Simulation summary

formula, space group, case, theory, remark, energy of formation [eV per atom], observed
orthorhombic dibarium silicide, Pnma, -, r2SCAN, -, -0.45, "formation enthalpy = -0.371 eV/atom (powder, Knudsen effusion vapour pressures)"
orthorhombic CoNiSi, Pnma, -, HSE06, doubtful: it includes the strain energy of another functional's geometry, -0.26, -
monoclinic Sc4Te4Se, C2/m, -, r2SCAN+SOC, doubtful: it includes the strain energy of another functional's geometry, -1.51, -
hexagonal RbTe, P-62m, -, HSE06, -, -0.96, -
monoclinic ScTeSe4, C2/m, "2D slab, 1-layer slab", mBEEF, doubtful: it includes the strain energy of another functional's geometry, -0.64, -
SiBiTe3, P-31m, -, rVV10, -, -0.16, -
Li9Mg2CoO3, P-3m1, -, PBEsol, -, -0.70, -
tetragonal Hf2Au2In, P42/mnm, -, vdW-DF-cx, doubtful: it includes the strain energy of another functional's geometry, -0.47, -